Task: estimate the DFT-r2SCAN result for SrEuHf2O6 (space group Cmmm).
Answer: theoretical direct gap Eg^dir 0.31 eV and bandgap calculated with spin–orbit coupling (SOC) 0.11 eV

Task: estimate the DFT-HSE06 result for NaIn5S8 (space group F-43m).
Answer: theoretical direct gap Eg^dir 1.40 eV and bandgap calculated with spin–orbit coupling (SOC) 1.36 eV
Measurements on NaIn5S8 (alloy, Fd-3m) find a band gap of 2.4 eV (optical gap). Measurements on NaIn5S8 (phase not stated) find a band gap of 2.4 eV.

Task: estimate the DFT-HSE06 result for Cs3Y2ZrTe6 (space group C2/m).
Answer: theoretical direct gap Eg^dir 0.64 eV

Q: What does DFT-HSE06 give for Cs2RbIrBr6 (space group Fm-3m)?
A: The theoretical direct gap Eg^dir is 3.15 eV, the bandgap calculated with spin–orbit coupling (SOC) is 2.92 eV and the theoretical direct band gap with SOC is 2.92 eV.

Task: estimate the DFT-HSE06 result for C3H10I3NO3Pb (space group C2).
Answer: theoretical direct gap Eg^dir 2.88 eV, bandgap calculated with spin–orbit coupling (SOC) 2.26 eV and theoretical direct band gap with SOC 2.32 eV

Q: What does DFT-HSE06 give for K5PaS5 (space group C2/m)?
A: The theoretical direct gap Eg^dir is 3.19 eV, the bandgap calculated with spin–orbit coupling (SOC) is 2.95 eV and the theoretical direct band gap with SOC is 2.95 eV.

Q: What does DFT-HSE06 give for PbHg2O4 (space group C2/m)?
A: The theoretical direct gap Eg^dir is 1.46 eV, the bandgap calculated with spin–orbit coupling (SOC) is 0.95 eV and the theoretical direct band gap with SOC is 1.47 eV.

Q: What does DFT-HSE06 give for KBe2(BO3)F2 (space group R-3c)?
A: The theoretical direct gap Eg^dir is 8.13 eV and the bandgap calculated with spin–orbit coupling (SOC) is 8.12 eV.
Experiment gives KBe2(BO3)F2 (R32) an optical gap of 8.43 eV (UV absorption edge).

Task: estimate the DFT-HSE06 result for PtGeS3 (space group C2/m).
Answer: theoretical direct gap Eg^dir 2.05 eV, bandgap calculated with spin–orbit coupling (SOC) 2.00 eV and theoretical direct band gap with SOC 2.00 eV

Q: What does DFT-HSE06 give for Y2VO5 (space group C2/c)?
A: The theoretical direct gap Eg^dir is 2.81 eV.

Task: estimate the DFT-HSE06 result for C14H16O4Se (space group C2/c).
Answer: theoretical direct gap Eg^dir 4.81 eV and bandgap calculated with spin–orbit coupling (SOC) 4.76 eV

Q: What does DFT-HSE06 give for Nd3Ti3O8Se2 (space group P21/m) (remark: 4f levels left out)?
A: The theoretical direct gap Eg^dir is 1.71 eV.

Task: estimate the DFT-r2SCAN result for SrV3O9 (space group C2221).
Answer: theoretical direct gap Eg^dir 0.81 eV

Q: What does r2SCAN+rVV10 give for AgPd2AuF8 (space group P-1)?
A: The theoretical direct gap Eg^dir is 0.20 eV and the bandgap calculated with spin–orbit coupling (SOC) is 0.00 eV.

Task: estimate the DFT-HSE06 result for CdHCl3 (space group P21/m).
Answer: theoretical direct gap Eg^dir 5.15 eV and bandgap calculated with spin–orbit coupling (SOC) 5.04 eV

Q: What does DFT-HSE06 give for Fr4AmO4 (space group C2/m)?
A: The theoretical direct gap Eg^dir is 1.71 eV.

Q: What does DFT-HSE06 give for Sr3(Se2O5)(SeO3)Cl2 (space group Pnma)?
A: The theoretical direct gap Eg^dir is 5.08 eV and the bandgap calculated with spin–orbit coupling (SOC) is 4.92 eV.

Q: What does r2SCAN+U+rVV10 give for CsAgCo2Cl6 (space group C2/c)?
A: The theoretical direct gap Eg^dir is 2.51 eV.

Q: What does GW (G₀W₀@r2SCAN) give for BaZnF4 (space group Cmc21)?
A: The theoretical direct gap Eg^dir is 8.99 eV, the Z(VBM) is 0.81, the spectral weight of the quasiparticle peak at the CBM is 0.88, the bandgap calculated with spin–orbit coupling (SOC) is 8.94 eV and the theoretical direct band gap with SOC is 8.98 eV.

Q: What does DFT-HSE06 give for TlIn2GaCl6 (space group R3)?
A: The theoretical direct gap Eg^dir is 3.26 eV, the bandgap calculated with spin–orbit coupling (SOC) is 3.00 eV and the theoretical direct band gap with SOC is 3.25 eV.

Q: What does r2SCAN+rVV10 give for Ag3As11 (space group Cm)?
A: The theoretical direct gap Eg^dir is 0.81 eV.

Q: What does DFT-HSE06 give for HgSO4·3H2O (space group Cc)?
A: The theoretical direct gap Eg^dir is 4.64 eV, the bandgap calculated with spin–orbit coupling (SOC) is 4.42 eV and the theoretical direct band gap with SOC is 4.59 eV.

Task: estimate the DFT-HSE06 result for C11H10O2 (space group P-1).
Answer: theoretical direct gap Eg^dir 3.53 eV and bandgap calculated with spin–orbit coupling (SOC) 3.51 eV

Task: estimate the DFT-HSE06 result for PbMn3(CO3)4 (space group R32).
Answer: theoretical direct gap Eg^dir 5.06 eV and bandgap calculated with spin–orbit coupling (SOC) 4.33 eV

Task: estimate the GW (G₀W₀@r2SCAN) result for HoVO4 (space group I41/amd) (remark: 4f levels left out).
Answer: theoretical direct gap Eg^dir 5.20 eV, Z(VBM) 0.75 and spectral weight of the quasiparticle peak at the CBM 0.76
Experiment gives HoVO4 (I41/amd) a band gap of 3.79 eV (optical absorption).

Task: estimate the DFT-HSE06 result for C12H12BrNO5 (space group P21).
Answer: theoretical direct gap Eg^dir 3.21 eV and bandgap calculated with spin–orbit coupling (SOC) 3.20 eV

Task: estimate the DFT-HSE06 result for C12H32CuF2N4O4 (space group P-1).
Answer: theoretical direct gap Eg^dir 4.84 eV

Task: estimate the DFT-HSE06 result for LiCdSbF6 (space group P312).
Answer: theoretical direct gap Eg^dir 4.89 eV, bandgap calculated with spin–orbit coupling (SOC) 4.49 eV and theoretical direct band gap with SOC 4.70 eV

Task: estimate the r2SCAN+rVV10 result for KLiY2Cl8 (space group P2/m).
Answer: theoretical direct gap Eg^dir 4.61 eV

Q: What does DFT-HSE06 give for Fr2EuBr4 (space group I4/mmm)?
A: The theoretical direct gap Eg^dir is 2.72 eV and the bandgap calculated with spin–orbit coupling (SOC) is 2.42 eV.

Task: estimate the DFT-HSE06 result for RbSrNbO4 (space group P21/m).
Answer: theoretical direct gap Eg^dir 5.65 eV and bandgap calculated with spin–orbit coupling (SOC) 5.63 eV

Q: What does DFT-HSE06 give for C14H20Br3IN2 (space group C2/c)?
A: The theoretical direct gap Eg^dir is 3.53 eV, the bandgap calculated with spin–orbit coupling (SOC) is 3.34 eV and the theoretical direct band gap with SOC is 3.35 eV.